compound; space group; case; method; remark; theoretical band gap [eV]; measured
CaPb₂SnTe₄; P4/mmm; -; r2SCAN+rVV10; without spin-orbit coupling; 0.30; -
CaCu₃O₄; Pm3̄n; -; hybrid DFT (HSE06); -; 2.38; -
Y₂MnBBi; Cm; -; r2SCAN+rVV10; -; 0.00; -
LaRhWO₆; P2₁/c; ISPIN = 1; DFT (r2SCAN); -; 1.33; -
Fe₅SiB₂; I4/mcm; -; DFT-PBEsol; -; 0.00; band gap = 0 eV (metallic, no gap)
V4MnFe3; Im-3m; -; DFT (r2SCAN); -; 0.00; -
NiAs-type MgSe; P6₃/mmc; -; DD-RSH-CAM with spin-orbit coupling; -; 1.42; MgSe (zinc blende, F-43m): band gap = 4.05 eV (300 K)
Mn(N₂H₄)(SO₄); Pccn; -; hybrid DFT (HSE06); -; 5.26; -
gamma-In₂Se₃; P6₁; -; G0W0 with spin-orbit coupling; -; 2.17; band gap = 1.81 eV (γ)
Mn₂Pd; Cmcm; -; DFT (r2SCAN); -; 0.00; -
VCoB; Pnma; -; DFT (r2SCAN); -; 0.00; -
ZnGeO₂; Pca2₁; -; DFT (r2SCAN); -; 2.70; -
Fe4N; R-3m; -; DFT (r2SCAN); -; 0.00; -
BaBeSiO₄; P6₃; -; hybrid DFT (HSE06); -; 6.54; -
SbSe3; C2; -; r2SCAN+rVV10; -; 0.87; -
GeTeS; P3̄m1; -; r2SCAN+rVV10; -; 0.00; -
NiGe₄; P1̄; -; DFT (r2SCAN); -; 0.00; -
GeIrO₄; P4̄2₁m; -; DFT (r2SCAN); -; 0.34; -
Cs₃Au₃Bi₂; Cmcm; -; hybrid DFT (HSE06); -; 1.38; -
CeReCl₇; P4₂/mmc; -; hybrid DFT (HSE06); -; 0.96; -
LiTl₂CuSiTe₄; Cm; -; r2SCAN+rVV10; -; 0.89; -
Fe6InSn; P-6m2; -; DFT (r2SCAN); -; 0.00; -
ScSbN; C2/m; -; r2SCAN+rVV10; -; 0.00; -
Cs2NaMo3O9F3; R3; -; hybrid DFT (HSE06); -; 4.31; -